DFT results

| Crystal | Symmetry | Case | Functional | Remark | Highest phonon wavenumber at q = 0 (without LO–TO splitting) [1/cm] | measured |
|---|---|---|---|---|---|---|
| Zr₁₀Al₃P₃ | P-62m | - | SevenNet-0 (machine-learned potential) | without LO-TO splitting | 305 | - |
| LuNi₂B₂Ge | I4/mmm | - | MACE-MPA-0 (machine-learned potential) | doubtful: it relaxed to a cell whose proportions differ from the given one's by over 8%; without LO-TO splitting | 517 | - |
| TaSe2 | - | sheet | PET-OMat-S (machine-learned potential) | without LO-TO splitting | 255 | - |
| PdCoNi | P-6m2 | - | MACE-MPA-0 (machine-learned potential) | without LO-TO splitting | 242 | - |
| SnGe | Fmmm | +0.75% shear strain between [010] and [100] | PET-OMAD-S (machine-learned potential) | without LO-TO splitting | 203 | - |
| rock-salt ScAs | Fm-3m | +2% biaxial strain in the (001) plane, other dimensions held | PET-OMat-S (machine-learned potential) | without LO-TO splitting | 218 | - |
| zirconium titanate (ZrTiO₄) | I-4m2 | +1.5% biaxial strain in the (001) plane | PBE | without LO-TO splitting | 604 | unstrained ZrTiO4 (alloy, Pbcn): highest zone-centre phonon 799 cm⁻¹ (Raman spectroscopy) |
| galena (PbS) | Fm-3m | - | PBEsol | without LO-TO splitting | 71 | highest zone-centre phonon 65.04 cm⁻¹ (300 K, zone-centre TO phonon) |
| ScBi₂FeO₆ | R3 | +0.75% biaxial strain in the (0001) plane | PET-OMat-S (machine-learned potential) | not the ground state; without LO-TO splitting | 623 | - |
| Tl₃ClBr₂ | P-6m2 | -1.2% biaxial strain in the (0001) plane | PET-MAD-S 1.6 (machine-learned potential) | without LO-TO splitting | 144 | - |
| zinc-blende cadmium selenide | F-43m | - | PBE+D3(BJ) | without LO-TO splitting | 167 | zone-centre TO phonon 169 cm⁻¹ (zincblende, 300 K) |
| Ba₂SnTiO₆ | P4/mmm | +4.5% biaxial strain in the (001) plane, other dimensions held | PBE | without LO-TO splitting | 609 | - |
| trigonal tellurium | P3₂21 | - | LDA | without LO-TO splitting | 126 | highest zone-centre phonon 140 cm⁻¹ (trigonal, 300 K, Raman scattering) |
| LiNbF₃ | P6₃/mmc | - | PET-OMat-S (machine-learned potential) | without LO-TO splitting | 578 | - |
| HfTaVC₂ | R3m | - | PET-OMat-S (machine-learned potential) | without LO-TO splitting | 669 | - |
| LiMg₇ | P-6m2 | - | MEAM (force field) | without LO-TO splitting | 246 | - |